crystal & symmetry & system & method & volume [Å³ per atom] & measured \\
\hline
trigonal S3 Sn1 Te1 W1 & P3m1, No. 156 & - & r2SCAN+D3(BJ) & 22.2 & - \\
rhombohedral Mo1 N2 Ru1 & R$\bar{3}$m, No. 166 & at 6 GPa & PET-OMat-S (machine-learned potential) & 9.6 & - \\
willemite-II Si$_3$N$_4$ & - & +1% uniaxial strain along [111] & r2SCAN meta-GGA & 9.6 & unstrained Si3N4 (P63/m): volume 10.39 Å³/atom (150 K, diffraction) \\
orthorhombic ordered Ta$_{0.75}$Nb$_{0.25}$C & Cmmm, No. 65 & - & BLYP & 11.6 & - \\
tetragonal Ga1 N5 O14 & I$\bar{4}$, No. 82 & +4.5% biaxial strain in the (001) plane & rev-vdW-DF2 & 13.2 & unstrained Ga1 N5 O14 (C2): volume 12.78 Å³/atom (173 K, diffraction) \\
tetragonal Ba1 Cr1 Sb2 & I4/mmm, No. 139 & -0.75% uniaxial strain along [001] & SevenNet-0 (machine-learned potential) & 29.9 & - \\
tetragonal ordered TiGa$_{0.5}$Al$_{0.5}$ & P4/mmm, No. 123 & - & GGA-PBE & 16.0 & - \\
monoclinic ordered In$_{0.875}$Al$_{0.125}$N & Pm, No. 6 & - & GGA-PBE & 15.3 & - \\
triclinic Fe1 In1 Mo2 O8 & P1, No. 1 & - & PBE+U & 12.0 & - \\
hexagonal Ge3 Ti3 V2 & P6$_3$/mcm, No. 193 & -1.6% uniaxial strain along [0001] & r2SCAN meta-GGA & 14.8 & - \\
Mg2HfZrO6 & P4/mmm & - & r2SCAN meta-GGA & 13.5 & - \\
trigonal K3 Na1 O8 S2 & P$\bar{3}$m1, No. 164 & at 7.5 GPa & PET-MAD-S 1.6 (machine-learned potential) & 12.6 & K3 Na1 O8 S2 (P-3m1) at ambient pressure: volume 14.59 Å³/atom (diffraction) \\
orthorhombic Ag1 Te1 Tl1 & Pnma, No. 62 & +1.6% biaxial strain in the (001) plane & PET-OMAD-S (machine-learned potential) & 26.9 & unstrained Ag1 Te1 Tl1 (Pnma): volume 27.44 Å³/atom (diffraction) \\
orthorhombic Cd1 O10 Sn4 Zn1 & Amm2, No. 38 & -2% biaxial strain in the (010) plane & DFT-LDA & 13.0 & - \\
monoclinic ordered In$_{0.5}$Ga$_{1.5}$O$_3$ & Cm, No. 8 & - & GFN1-xTB (tight binding) & 12.5 & - \\
trigonal C3 Nb1 Si2 & P3m1, No. 156 & -3.6% biaxial strain in the (11-20) plane & DFT-LDA & 10.9 & - \\
cubic Hf1 O1 S1 & P2$_1$3, No. 198 & - & GGA-PBEsol & 14.9 & - \\
BiScO3 & R3c & -1% biaxial strain in the (0001) plane & GGA-PBE & 13.9 & unstrained BiScO3 (C2): volume 13.73 Å³/atom (diffraction) \\
tetragonal Ba1 O6 Pb1 Zr2 & P4/mmm, No. 123 & +1.5% uniaxial strain along [110] & PET-OMat-S (machine-learned potential) & 15.0 & - \\
trigonal ordered Sn$_{0.2}$Si$_{0.8}$C & P3m1, No. 156 & +0.8% biaxial strain in the (0001) plane & GFN1-xTB (tight binding) & 11.8 & - \\
tetragonal Ca1 Cu2 O2 & I4$_1$/amd, No. 141 & +1% biaxial strain in the (001) plane & PET-OMat-S+D3(BJ) (machine-learned potential) & 13.0 & - \\
AgNS2 & Imm2 & at 2 GPa & r2SCAN+D3(BJ) & 16.6 & - \\
tetragonal Ge2 Pb1 Sn1 & P$\bar{4}$m2, No. 115 & -0.5% biaxial strain in the (110) plane & MACE-MPA-0 (machine-learned potential) & 30.2 & - \\
monoclinic Al3 In2 N6 Y1 & Cm, No. 8 & - & GGA-PBEsol & 13.1 & - \\